DFT results

GaAlSb2 (space group No. 160), +1.5% biaxial (0001) strain at constant perpendicular cell length / GGA-PBE / min. optical phonon freq. at Γ (imag. as negative): 46.82 cm^-1
zinc-blende InP (space group No. 216) / SevenNet-l3i5 (machine-learned potential) / V/N: 26.4 Å3/atom [experiment: volume 25.41 Å³/atom (diffraction)]
Ni3Cu2Al5 (space group No. 123) / GGA-PBE / a: 2.907 Å / c-axis lattice parameter: 14.88 Å / crystal density: 5.784 g cm⁻³ / mean nearest-neighbour (NN) spacing: 2.516 Å / minimum first-shell distance around Cu: 2.587 Å / maximum distance from Cu to its first-shell neighbors: 2.998 Å
Sb2S3 (space group No. 166) / PBE+D3(BJ) / a: 3.879 Å / c-axis lattice parameter: 27.17 Å / crystal density: 4.779 g cm⁻³ / mean nearest-neighbour (NN) spacing: 2.705 Å / minimum first-shell distance around Sb: 2.664 Å / maximum distance from Sb to its first-shell neighbors: 2.869 Å [experiment: Sb2S3 (black, Pnma): density 4.6 g/cm³ (298 K)]
WMo2 (space group No. 69) / vdW-DF-cx / ΔEf: 0.00 eV/atom
La3LiAu2O6 (space group No. 12) / GGA-PBEsol / crystal density: 6.813 g cm⁻³ / mean nearest-neighbour (NN) spacing: 2.058 Å / a: 6.591 Å / lattice parameter b: 11.43 Å / c-axis lattice parameter: 6.319 Å / cell angle beta (conventional cell): 110.7 °
Pb3HfZr2Se9 (space group No. 156) / MACE-MPA-0 (machine-learned potential) / ΔEf: -0.86 eV/atom
W6Ag (space group No. 69), under biaxial strain of -1.6% in the (100) plane / GGA-PBE (remark: doubtful) / elastic strain energy: 10.15 meV atom⁻¹
TiZr2S6 (space group No. 71) / MACE-MPA-0 (machine-learned potential) (remark: doubtful: it relaxed to a cell whose proportions differ from the given one's by over 8%) / GH: 14.69 GPa / Hill-averaged Young's modulus: 42.08 GPa
HfZrSe2Te2, nanosheet, uniaxial strain εxx = +3%, x ∥ shortest lattice vector / GGA-PBE / a: 3.986 Å / lattice parameter b: 6.668 Å / mean nearest-neighbour (NN) spacing: 2.762 Å / vertical distance between the top and bottom atoms: 3.652 Å / minimum first-shell distance around Se: 2.678 Å / maximum distance from Se to its first-shell neighbors: 2.729 Å
Ti3Pd3GeSi2 (space group P-62m), -1.2% biaxial strain in the (0001) plane / GGA-PBE / calculated band gap Eg: 0.00 eV
Sc4HfZrSi2O14 (space group Cm) / SevenNet-l3i5 (machine-learned potential) / GH: 40.43 GPa / Hill-averaged Young's modulus: 108.9 GPa / νH: 0.347 / aggregate compressional wave velocity VP: 6.487 km s⁻¹ / isotropic aggregate VS: 3.139 km s⁻¹ / ΘD (elastic): 441.9 K
Ga2PI (space group No. 156) / rev-vdW-DF2 / ΔEf: -0.22 eV/atom
HfZrMo2N4 (space group Pmm2), -2% biaxial strain in the (001) plane / r2SCAN meta-GGA / mean density of states in a window of roughly ±0.2 eV centred on EF: 0.237 states/eV per atom / elastic strain energy: 18.57 meV atom⁻¹ / average in-plane normal stress (+ tensile, − compressive): -13.91 GPa
CoPt2Al2 (space group No. 44) / GGA-PBE / crystal density: 11.89 g cm⁻³ / mean nearest-neighbour (NN) spacing: 2.491 Å / a: 2.784 Å / lattice parameter b: 3.720 Å / c-axis lattice parameter: 13.57 Å / avg. NN distance at the Pt site (12 neighbors): 2.771 Å
wurtzite GaN, under biaxial strain of +1.2% in the (11-20) plane / GGA-PBEsol / calculated smallest direct gap: 1.694 eV [experiment: unstrained GaN (hexagonal, P63mc): band gap 3.44 eV (298 K)]
Pb3GeSe4 (space group No. 123) / LAK / ΔEf: -0.50 eV/atom
Sn4S5Se3 (space group R3m) / PET-OMAD-S (machine-learned potential) / GH: 25.87 GPa / Hill-averaged Young's modulus: 63.29 GPa / C11: 79.99 GPa / C12: 22.53 GPa / C13: 15.39 GPa / C33: 76.92 GPa
Hg2SeTe (space group No. 156), uniaxial ε_[11-20] = +3%, ε⊥ = 0 / Stillinger-Weber (force field) / min. optical phonon freq. at Γ (imag. as negative): 40.88 cm^-1
AlVAs2I2 (space group No. 8), under uniaxial strain of -1.5% in the [010] direction / PBE+D3(BJ) / mean density of states in a window of roughly ±0.2 eV centred on EF: 0.327 states/eV per atom / spin polarisation in the vicinity of the Fermi level: 17.15 % / maximum spin magnetic moment on a single atom: 0.760 Bohr magnetons / elastic strain energy: 1.581 meV atom⁻¹ / applied uniaxial stress (σ > 0 for tension): -1.200 GPa
RbZrBr3 (space group No. 194) / GGA-PBEsol (remark: without LO-TO splitting) / highest-frequency Γ mode without LO–TO splitting: 223 cm^-1
V2MnFe (space group No. 123) / SevenNet-l3i5 (machine-learned potential) / C44: 36.34 GPa / νH: 0.421 / aggregate compressional wave velocity VP: 6.358 km s⁻¹ / isotropic aggregate VS: 2.351 km s⁻¹ / ΘD (elastic): 348.6 K
wurtzite ZnTe, at 2 GPa / GGA-PBEsol / volume strain εV: -3.487 %
Mg2GeSiO6 (space group No. 146) / r2SCAN+rVV10 / CBM effective mass: 0.43 m_0